DFT results

formula & space group & system & functional & remark & result & measured \\
\hline
SrCeO3 & P3m1 & -3% equibiaxial strain in (0001), other strain components zero & GGA-PBE & - & total (electronic + ionic) dielectric constant 20.9 & - \\
Ru2Co3Ni3 & P-4m2 & - & PET-OMat-S (machine-learned potential) & - & elastic stiffness constant C44 135.3 GPa & - \\
MgMn4O8 & R-3m & spins ferromagnetic & r²SCAN & - & DOS within ~0.4 eV of EF 0.413 states/eV per atom; spin polarization near EF -22.49 %; maximum atom-resolved spin moment 3.729 μ_B & - \\
rutile FeF2 & P4_2/mnm & uniaxial strain ε = -1% along [100] & PET-OMat-S (machine-learned potential) & - & strain energy 0.198 meV/atom; σ_uniaxial (tensile > 0) -0.488 GPa & - \\
Cd2SSe & R3m & - & GGA-PBEsol & - & volume per atom 26.3 Å³ per atom & - \\
GeSi2O6 & C222 & (010) plane strained biaxially by -0.8% & GGA-PBEsol & - & strain energy 1.082 meV/atom; direction-averaged in-plane stress σip (positive for tension) -1.343 GPa & - \\
Hf3Zr & Pmm2 & (010) plane strained biaxially by +1.2% & GGA-PBEsol & - & maximum first-shell bond length around hafnium 3.217 angstrom; εzz (z normal to the (010) plane) -0.870 % & - \\
LuPb2AsS6 & P4/mmm & - & GGA-PBE & - & DOS within ~0.2 eV of EF 0.738 states/eV per atom & - \\
MoWSSe3 & P3m1 & uniaxial strain ε = -1.5% along [0001] & B3LYP & - & computed energy band gap 1.58 eV & - \\
GeSiO4 & Pc & - & GGA-PBE & - & average electron effective mass 0.62 m_0 & - \\
AlN & - & +1% equibiaxial strain in (0001), other strain components zero & GGA-PBE & - & strain energy 3.221 meV/atom; direction-averaged in-plane stress σip (positive for tension) 4.670 GPa & - \\
SnSiO4 & I-4 & - & HSE06@PBE & - & computed smallest direct gap 5.373 eV & - \\
BaTi2O5 & C2 & - & GGA-PBEsol & - & unit cell dimension a 16.84 angstrom; lattice parameter b 3.910 angstrom; c-axis length 9.422 angstrom; D_calc 5.160 g/cc; nearest-neighbor distance averaged over all atoms 1.948 angstrom; β angle of the conventional unit cell 103.0 degrees & a = 16.909, b = 3.937, c = 9.419 Å (single crystal, on the paper's own axes), density 5.2 g/cm³ (monoclinic, single crystal) \\
CoB & Cmcm & - & DFT-LDA & - & volume per atom 7.4 Å³ per atom & CoB (Pnma): volume 7.86 Å³/atom (diffraction) \\
Pb4As & I4/mmm & - & GGA-PBE & - & D_calc 10.06 g/cc; unit cell dimension a 3.709 angstrom; c-axis length 21.70 angstrom; mean distance between the Pb site and its first-shell neighbors 3.490 angstrom & - \\
ferroelectric LiNbO3 & R3c & - & GGA-PBE & - & volume per atom 10.9 Å³ per atom & volume 10.55 Å³/atom (diffraction) \\
KTiSSe & Pmm2 & - & GGA-PBEsol & doubtful: it includes the strain energy of another functional's geometry & formation energy -1.03 eV atom⁻¹ & - \\
Ge2N2O & Cmc2_1 & - & GGA-PBE & - & volume per atom 14.3 Å³ per atom & volume 13.68 Å³/atom (diffraction) \\
Sr2Zr2O5Te & I422 & under 2 GPa pressure & GGA-PBEsol & - & D_calc 5.733 g/cc & - \\
IrGe & Pnma & +1% biaxial strain in the (001) plane & r²SCAN & - & volume per atom 15.8 Å³ per atom & unstrained IrGe (Pnma): volume 15.37 Å³/atom (diffraction) \\
Cd4Hg2STe5 & P3m1 & - & Stillinger-Weber (force field) & - & volume per atom 32.2 Å³ per atom & - \\
Mn2NiSSe2 & P3m1 & - & DFT-LDA & - & magnetization M 1.25 μB/atom & - \\
Ni & - & - & PET-OMat-S (machine-learned potential) & - & compression modulus 207 GPa & bulk modulus 186 GPa (300 K) \\
InS & I4/mcm & -0.75% uniaxial strain along [110] & DFT-LDA & - & strain energy 0.183 meV/atom; σ_uniaxial (tensile > 0) -0.294 GPa & - \\
Zn2CdGa2GeO8 & Cm & uniaxial strain ε = -1.5% along [010] & WC & - & computed smallest direct gap 0.602 eV & - \\
GaSi3 & Fm-3m & - & DFT-LDA & - & volume per atom 15.0 Å³ per atom & - \\
ScNbO4 & Cmmm & (010) plane strained biaxially by -1.2% & GGA-PBEsol & - & computed smallest direct gap 2.157 eV & ScNbO4 (P2/c): optical gap 4.8 eV (from a fit with excitons, not a Tauc plot, at room temperature, by diffuse reflectance, on a powder) \\
Ta3VO10 & Amm2 & shear strain of +3% between the [001] and [100] directions & r²SCAN & doubtful & directionally averaged hole effective mass (harmonic mean) 4.395 m_0 & - \\
Hf2SnGeO8 & Immm & +2.4% uniaxial strain along [100], other dimensions held & SevenNet-l3i5+D3(BJ) (machine-learned potential) & - & strain energy 8.746 meV/atom; σ_uniaxial (tensile > 0) 9.697 GPa & - \\
α-NaOH & - & uniaxial strain ε = -1% along [100] & GGA-PBE & - & maximum first-shell bond length around sodium 2.437 angstrom; average lateral strain 0.252 % & - \\
HgGeBi2 & P3m1 & - & GGA-PBEsol & - & DOS within ~0.2 eV of EF 0.486 states/eV per atom; average band velocity magnitude at EF 4.335 10⁵ m/s & - \\
LuInGa2O6 & R3 & - & PET-MAD-S 1.6 (machine-learned potential) & - & volume per atom 11.3 Å³ per atom & - \\